DFT results

compound; space group; system; expt.; functional; remark; result
rhombohedral TaSiGeC; R3m; -; -; PET-OMAD-S (machine-learned potential); -; ΔH_f 0.29 eV atom⁻¹
PaOBr3; C2/m; +1.2% shear strain between [100] and [010]; -; CHGNet 0.3.0+D3(BJ) (machine-learned potential); -; min. optical phonon freq. at Γ (imag. as negative) 21.70 cm-1
tetragonal Pd2NCl; P-4m2; -; -; GGA-PBEsol; without LO-TO splitting; highest Γ-point phonon frequency 713 cm-1
monoclinic Ge3Si3N8; Pm; -1.2% equibiaxial strain in (100); -; GGA-PBE; -; computed minimum direct band gap 3.127 eV
In3GaN4; P-43m; -; -; GGA-PBEsol; -; "length of lattice vector a 4.864 angstrom; calculated density 6.785 g/cm^3; average nearest-neighbor distance ⟨d_NN⟩ 2.042 angstrom; minimum first-shell distance around N 1.975 angstrom; maximum first-shell bond length around nitrogen 2.154 angstrom"
rhombohedral In6AlAs7; R3m; -; -; PET-MAD-S 1.6+D3(BJ) (machine-learned potential); -; ΔH_f -0.39 eV atom⁻¹
HfTiZr2O8; I-42m; -1.5% uniaxial strain along [001]; -; PET-OMat-S (machine-learned potential); -; volume 11.1 Å^3/atom
SnReS2Te2; P-6m2; -; -; PBE+D3(BJ); -; ΔH_f -0.09 eV atom⁻¹
RbNaO8Br2; R3m; -; -; PBE+D3(BJ); doubtful; hole effective mass (harmonic mean over directions) 3.097 m0
Fe2CoNi; Fm-3m; -; -; GGA-PBEsol; -; ΔH_f 0.05 eV atom⁻¹
cubic In4Si3O12; I-43d; -; -; GGA-PBEsol; -; ΔH_f -2.01 eV atom⁻¹
CaZn2Sb2; P-3m1; at 4 GPa; CaZn2Sb2 (P-3m1) at ambient pressure: band gap = 0.26 eV (polycrystal, thermal gap from the Seebeck maximum); LDA; -; computed bandgap 0.00 eV
tetragonal Ba2AlTaO6; P4/mmm; -; -; GGA-PBEsol; -; computed minimum direct band gap 1.325 eV
tetragonal AgCuAl; I4mm; -; -; LDA (VWN); -; computed bandgap 0.00 eV
InTe; P63/mmc; -3.6% biaxial strain in the (0001) plane; InTe (P63/mmc): band gap = 1.8 eV (film, 2 layers, scanning tunnelling spectroscopy); HSE06@PBE; -; computed bandgap 0.90 eV
rhombohedral LaPb2TaO6; R3; R3-ordered, unlike-pair fraction 64%; -; GGA-PBE; -; "calculated density 8.527 g/cm^3; average nearest-neighbor distance ⟨d_NN⟩ 2.151 angstrom"